DFT results

BaMn2Sb2 (Fmmm) by SCAN+rVV10 -> calculated band gap 0.00 eV [experiment: BaMn2Sb2 (tetragonal ThCr2Si2-type, I4/mmm): band gap = 0.41 eV (four-probe electrical resistivity)]
Ta3Ru (Immm) by r2SCAN meta-GGA -> density 15.94 g/cm³, mean distance to the nearest neighbour 2.770 Å, lattice constant a 3.198 Å, lattice constant b 4.537 Å, lattice constant c 9.245 Å, shortest distance from Ru to another atom 2.768 Å
InAl3N4 (R3m), biaxially strained by +2.4% in the (0001) plane by DD-r2SCANH -> calculated smallest direct gap 3.068 eV
Rb4SnPbAs4 (I222) by optB88-vdW -> volume 38.2 Å³ per atom
AsSb3Se2Te4 (R3m) by r2SCAN+D3(BJ) (remark: without LO-TO splitting) -> top optical phonon 199 cm⁻¹
SrAgSn (P63/mmc), on the lattice of BaAgSn by SOGGA -> calculated band gap 0.00 eV
GaAlS3 (Cc), +1% uniaxial strain along [001] by DFT (PBEsol) -> calculated band gap 2.15 eV
TeO3 (R-3c), uniaxial strain ε = -1.5% along [0001] by PET-OMAD-S (machine-learned potential) -> volume 12.2 Å³ per atom [experiment: unstrained TeO3 (R-3c): volume = 11.35 Å³/atom (diffraction)]